Computed values

In2Sc3AlN6 (space group Pm) by DFT (r2SCAN) → calculated band gap 1.7 eV
B11 TiAu (space group P4/nmm) by DFT (PBEsol) → volume 16 Å³/atom [experimental value: TiAu (Pm-3m): volume 17.23 Å³/atom (diffraction)]
IrMn (space group P4/mmm, no. 123), biaxially strained by +1% in the (001) plane by DFT (PBEsol) → volume 13 Å³/atom [experimental value: unstrained IrMn (P4/mmm): volume 13.53 Å³/atom (diffraction)]
Ru2BC (space group P-6m2, no. 187) by PBEsol+DMFT → calculated band gap 0.0 eV
ordered W0.5Mo0.5O3, 2D sheet by DFT (r2SCAN) (remark: doubtful) → electron affinity 7.0 eV
Ca3SnNb2O9 (space group P-3m1, no. 164) by hybrid DFT (HSE06) → calculated band gap 0.0 eV
NbRu5Al4 (space group P4/mmm) by PET-OMAD-S (machine-learned potential) → lowest optical phonon at the zone centre (negative if imaginary) 75.41 cm⁻¹
MgPbSn2Se4 (space group P2/m, no. 10) by DFT (r2SCAN) → formation energy -0.7 eV/atom
silver indium diselenide (space group P42/m, no. 84), uniaxial strain ε = +1% along [100] by DFT (r2SCAN) → energy relative to the unstrained cell 0.073 meV/atom, uniaxial stress, positive in tension 0.093 GPa
NiAs-type vanadium monosulfide by DFT (PBEsol) → formation energy -1.1 eV/atom [experimental value: formation enthalpy -188 kJ/mol (B8, 298 K)]
SrAl2O4 (space group P21), -1.5% biaxial strain in the (100) plane by hybrid DFT (HSE06) → calculated smallest direct gap 6.111 eV [experimental value: unstrained SrAl2O4 (P21): band gap 6.5 eV]
InGaP2 (space group R3m), R3m order with 25% unlike pairs by DFT (r2SCAN) → lattice constant a 4.012 Å, lattice constant c 79.00 Å, density 4.460 g/cm³, mean distance to the nearest neighbour 2.422 Å